Computed values

Compound & Symmetry & Case & Theory & Remark & Result & measured \\
\hline
NiAs-type manganese monoantimonide & P6$_{3}$/mmc & FM state & RPBE & - & mean atomic volume 21 Å^3/atom & MnSb (P63/mmc): volume = 21.42 Å³/atom (diffraction) \\
CrMoO6 & - & sheet, -0.5% biaxial strain in its plane & DFT-PBEsol & doubtful & electron affinity 7.4 eV & - \\
GaCl$_{2}$ (gallium(II) chloride) & Pnna & (001) in-plane biaxial strain of +3%, no out-of-plane cell relaxation & DFT-PBE & - & electron effective mass m* 1.17 mₑ & - \\
LiGeH₃O₃ & Pna2₁ & - & PBE+D3 & - & computed bandgap energy 3.5 eV & - \\
Ti$_{8}$CN$_{3}$ & C222 & +2.4% (001) biaxial strain & DFT-r2SCAN & - & average DOS within approximately ±0.4 eV of the Fermi level 0.482 states/eV per atom; strain energy 13.50 meV atom⁻¹; average in-plane stress (tensile positive) 7.059 GPa & - \\
tetragonal palladium monoxide & P4$_{2}$/mmc & - & DFT-PBEsol & - & arithmetic mean of the Voigt and Reuss shear moduli 36.25 GPa; Young's modulus (Voigt–Reuss–Hill average) 102.0 GPa; C$_{11}$ 239.4 GPa; C$_{12}$ 109.6 GPa; C$_{13}$ 172.7 GPa; C$_{33}$ 349.3 GPa & - \\
ordered Ba$_{0.5}$Sr$_{0.5}$Cd$_{2}$Sb$_{2}$ & P2/m & - & DFT-PBE & - & crystallographic density D$_{x}$ 5.955 g/cm³; mean nearest-neighbour (NN) spacing 3.025 Å; unit-cell parameter a 8.015 Å; b-axis lattice constant 4.837 Å; c lattice constant 8.356 Å; interaxial angle β in the conventional cell 90.06 deg & - \\
LaMn$_{2}$Si$_{2}$ & I4/mmm & - & PET-OMat-S (machine-learned potential) & - & mean atomic volume 17 Å^3/atom & volume = 18.03 Å³/atom (diffraction) \\